First-principles data

crystal & space group & system & functional & remark & highest optical phonon frequency at Γ [cm-1] & experimental value \\
\hline
R-Nb₂O₅ & - & -3% uniaxial strain along [001] & r2SCAN+D3(BJ)-ATM & without LO-TO splitting & 822 & unstrained Nb2O5 (N, C2/m): highest zone-centre phonon 995 cm⁻¹ (298 K) \\
La₂Ru₂GeSi & No. 99 & at 2 GPa & GGA-PBEsol & without LO-TO splitting & 355 & - \\
NbW₂MoSi₈ & No. 65 & - & GGA-PBEsol & without LO-TO splitting & 427 & - \\
monoclinic Cu2GeS3 & Cc & -1.5% biaxial strain in the (001) plane & r²SCAN & without LO-TO splitting & 411 & - \\
wurtzite ZnO & No. 186 & -0.8% biaxial strain in the (11-20) plane & GGA-PBEsol & without LO-TO splitting & 538 & ZnO (P63mc): highest zone-centre phonon 552 cm⁻¹ (the silent B1 mode, at 10 K, by inelastic neutron scattering, on a single crystal) \\
LaZnAsN & R3m & - & GGA-PBEsol & without LO-TO splitting & 520 & - \\
GeHfO4 & Cmmm & - & PET-OMAD-S+D3(BJ) (machine-learned potential) & without LO-TO splitting & 806 & - \\
Rb₂Ag₂SeTe & No. 187 & -2% biaxial strain in the (10-10) plane & LDA & without LO-TO splitting & 185 & - \\
SrPbFeTaO6 & F-43m & - & HSE & not the ground state; without LO-TO splitting & 864 & - \\
K₂MgGeTe₄ & No. 121 & on the lattice of K2MgSnTe4 & GGA-PBEsol & without LO-TO splitting & 253 & - \\
HfTiS4 & C2/c & - & rVV10 & without LO-TO splitting & 330 & - \\
211 MAX phase Ta₂AlC & - & -2% biaxial strain in the (11-20) plane & r²SCAN & without LO-TO splitting & 703 & - \\
fluorite-type PtIn₂ & - & +1.5% shear strain between [110] and [001] & HSE & without LO-TO splitting & 139 & - \\
α-VIr & - & +2.4% uniaxial strain along [010], other dimensions held & GGA-PBEsol & without LO-TO splitting & 322 & - \\
CaCuP & No. 194 & - & PET-OMat-S (machine-learned potential) & without LO-TO splitting & 286 & - \\
PdTe2 & P-3m1 & - & GGA-PBEsol & without LO-TO splitting & 185 & - \\
MgHf₃N₄ & No. 221 & +2.4% shear strain between [001] and [110] & PET-OMAD-S (machine-learned potential) & without LO-TO splitting & 549 & - \\
SrPbC₄N₄S₄ & No. 5 & - & SevenNet-l3i5 (machine-learned potential) & without LO-TO splitting & 2049 & - \\
ZrTi3Sb2P2 & P3m1 & - & GGA-PBEsol & without LO-TO splitting & 409 & - \\
AgAlSTe & No. 24 & - & r²SCAN & without LO-TO splitting & 415 & - \\
Hg₃SSe₂ & No. 156 & at 2 GPa & r²SCAN & without LO-TO splitting & 278 & - \\
BAl₃P₃As & No. 156 & - & GGA-PBEsol & without LO-TO splitting & 685 & - \\
TiSnPtS₆ & No. 146 & +1.2% biaxial strain in the (0001) plane & rVV10 & doubtful: the cells may differ in a second way, such as a distortion that only some of them made, so their differences needn't come from the stated change; without LO-TO splitting & 314 & - \\
HgO₂ & No. 205 & at 10 GPa & HSE & without LO-TO splitting & 963 & - \\